When Sn2Ge (Fm-3m) is calculated with PET-OMAD-S (machine-learned potential), the elastic stiffness c11 is 52.56 GPa, the elastic stiffness c12 is 49.72 GPa and the elastic stiffness c44 is -8.06 GPa.
We ran EAM (force field) on AgNiAl3 (P3m1) and found that its elastic stiffness c11 is 60.21 GPa, its elastic stiffness c12 is 89.91 GPa, its elastic stiffness c13 is 60.46 GPa, its elastic stiffness c33 is 137.3 GPa and its elastic stiffness c44 is 7.80 GPa.
When NaAsCO (R3m) is calculated with PBEsol (remark: doubtful: the cell is unstable against strain in DFT), the elastic stiffness c11 is 8.70 GPa, the elastic stiffness c12 is 20.00 GPa, the elastic stiffness c13 is 0.25 GPa, the elastic stiffness c33 is 4.07 GPa and the elastic stiffness c44 is -5.32 GPa.
When RbSe2 (I4/mmm) is calculated with PBEsol (remark: doubtful: the cell is unstable against strain in DFT), the elastic stiffness c11 is 20.96 GPa, the elastic stiffness c12 is 21.45 GPa, the elastic stiffness c13 is 2.54 GPa, the elastic stiffness c33 is 41.22 GPa and the elastic stiffness c44 is -25.25 GPa.
When CuRhO2 (R-3m) (constrained to the CuAlO2 lattice) is calculated with PET-OMat-S (machine-learned potential), the elastic stiffness c11 is 313.0 GPa, the elastic stiffness c12 is 228.3 GPa, the elastic stiffness c13 is 303.7 GPa, the elastic stiffness c33 is 695.8 GPa and the elastic stiffness c44 is -3.36 GPa.
We ran PBEsol on KPbAs (P63/mmc) (remark: doubtful: the cell is unstable against strain in DFT) and found that its elastic stiffness c11 is 38.11 GPa, its elastic stiffness c12 is 54.29 GPa, its elastic stiffness c13 is 11.65 GPa, its elastic stiffness c33 is 14.22 GPa and its elastic stiffness c44 is 7.66 GPa.
We ran EAM (force field) on CaF2-type platinum dialuminide and found that its elastic stiffness c11 is 132.5 GPa, its elastic stiffness c12 is 112.3 GPa and its elastic stiffness c44 is -22.01 GPa.
We ran SevenNet-0 (machine-learned potential) on MoTaW2 (P4mm) and found that its elastic stiffness c11 is 281.4 GPa, its elastic stiffness c12 is 218.3 GPa, its elastic stiffness c13 is 190.8 GPa, its elastic stiffness c33 is 253.3 GPa and its elastic stiffness c44 is -1.06 GPa.
We ran PET-OMAD-S (machine-learned potential) on TlScSe2 (I4/mcm) (remark: doubtful: the cell is unstable against strain in DFT) and found that its elastic stiffness c11 is 31.78 GPa, its elastic stiffness c12 is 9.41 GPa, its elastic stiffness c13 is 19.21 GPa, its elastic stiffness c33 is 87.79 GPa and its elastic stiffness c44 is -79.24 GPa.
When LiN3 (R-3m) is calculated with SevenNet-l3i5 (machine-learned potential) (remark: doubtful: the cell is unstable against strain in DFT), the elastic stiffness c11 is 46.80 GPa, the elastic stiffness c12 is 16.15 GPa, the elastic stiffness c13 is 17.55 GPa, the elastic stiffness c33 is 140.4 GPa and the elastic stiffness c44 is 1.24 GPa.
When Pt2GeSi (P4/mmm) is calculated with PBEsol (remark: doubtful: the cell is unstable against strain in DFT), the elastic stiffness c11 is 198.8 GPa, the elastic stiffness c12 is 159.2 GPa, the elastic stiffness c13 is 133.9 GPa, the elastic stiffness c33 is 143.8 GPa and the elastic stiffness c44 is -18.14 GPa.
We ran PET-OMat-S (machine-learned potential) on RhPtAl2 (P4/mmm) and found that its elastic stiffness c11 is 193.8 GPa, its elastic stiffness c12 is 214.6 GPa, its elastic stiffness c13 is 141.6 GPa, its elastic stiffness c33 is 294.6 GPa and its elastic stiffness c44 is 87.20 GPa.
When cubic titanium(II) hydride is calculated with PBEsol (remark: doubtful: the cell is unstable against strain in DFT), the elastic stiffness c11 is 129.8 GPa, the elastic stiffness c12 is 162.4 GPa and the elastic stiffness c44 is -14.56 GPa.
When WMoGe (P3m1) is calculated with PET-OMat-S (machine-learned potential) (remark: doubtful: the cell is unstable against strain in DFT), the elastic stiffness c11 is 162.6 GPa, the elastic stiffness c12 is 204.9 GPa, the elastic stiffness c13 is 160.1 GPa, the elastic stiffness c33 is 365.7 GPa and the elastic stiffness c44 is 14.58 GPa.
When TiNb2C (P63/mmc) is calculated with PET-OMat-S (machine-learned potential), the elastic stiffness c11 is 167.9 GPa, the elastic stiffness c12 is 231.7 GPa, the elastic stiffness c13 is 85.08 GPa, the elastic stiffness c33 is 266.4 GPa and the elastic stiffness c44 is 25.99 GPa.
We ran PET-OMAD-S (machine-learned potential) on trititanium aluminide (P63/mmc) (under 1.5 GPa) and found that its elastic stiffness c11 is -115.3 GPa, its elastic stiffness c12 is 379.0 GPa, its elastic stiffness c13 is 70.20 GPa, its elastic stiffness c33 is 191.1 GPa and its elastic stiffness c44 is 23.40 GPa. Experiment gives Ti3Al (P63/mmc) at ambient pressure a C11 of 183.2 GPa (single crystal, rectangular parallelepiped resonance), a C12 of 89 GPa (single crystal, rectangular parallelepiped resonance), a C13 of 61.2 GPa, a C33 of 225.1 GPa (single crystal, rectangular parallelepiped resonance) and a C44 of 64.1 GPa (single crystal, rectangular parallelepiped resonance).
When NiRu2Al (F-43m) is calculated with r²SCAN (remark: doubtful: the cell is unstable against strain in DFT), the elastic stiffness c11 is 136.6 GPa, the elastic stiffness c12 is 290.7 GPa and the elastic stiffness c44 is 100.4 GPa.
We ran PBEsol on WRuN (R3m) (remark: doubtful: the cell is unstable against strain in DFT) and found that its elastic stiffness c11 is 528.6 GPa, its elastic stiffness c12 is 207.6 GPa, its elastic stiffness c13 is 227.5 GPa, its elastic stiffness c33 is 573.3 GPa and its elastic stiffness c44 is -22.33 GPa.
When B2 TiAl (Pm-3m) is calculated with EAM (force field) (remark: doubtful: the cell is unstable against strain in DFT), the elastic stiffness c11 is 89.79 GPa, the elastic stiffness c12 is 93.89 GPa and the elastic stiffness c44 is 48.19 GPa.
We ran MACE-MPA-0 (machine-learned potential) on TiRu3Nb2 (P-3m1) and found that its elastic stiffness c11 is 239.7 GPa, its elastic stiffness c12 is 180.5 GPa, its elastic stiffness c13 is 163.2 GPa, its elastic stiffness c33 is 258.8 GPa and its elastic stiffness c44 is 19.46 GPa.
When AlCu (P63/mmc) is calculated with PBEsol (remark: doubtful: the cell is unstable against strain in DFT), the elastic stiffness c11 is 82.04 GPa, the elastic stiffness c12 is 133.4 GPa, the elastic stiffness c13 is 88.20 GPa, the elastic stiffness c33 is 157.0 GPa and the elastic stiffness c44 is 65.68 GPa.
We ran PET-OMat-S (machine-learned potential) on TiMoAl2 (I4/mmm) (remark: doubtful: the cell is unstable against strain in DFT) and found that its elastic stiffness c11 is 123.3 GPa, its elastic stiffness c12 is 184.1 GPa, its elastic stiffness c13 is 111.8 GPa, its elastic stiffness c33 is 209.4 GPa and its elastic stiffness c44 is 94.59 GPa.
When copper scandium oxide (R-3m) (constrained to the CuGaO2 lattice) is calculated with PBEsol, the elastic stiffness c11 is 313.0 GPa, the elastic stiffness c12 is 152.6 GPa, the elastic stiffness c13 is 191.2 GPa, the elastic stiffness c33 is 597.6 GPa and the elastic stiffness c44 is -3.12 GPa.
We ran PBEsol on ZrSiC2 (P3m1) (biaxial ε∥ = -4.5%, (0001) plane) and found that its elastic stiffness c11 is 335.1 GPa, its elastic stiffness c12 is 109.0 GPa, its elastic stiffness c13 is 133.3 GPa, its elastic stiffness c33 is 335.9 GPa, its elastic stiffness c44 is -13.41 GPa and its E_strain is 41.95 meV atom⁻¹.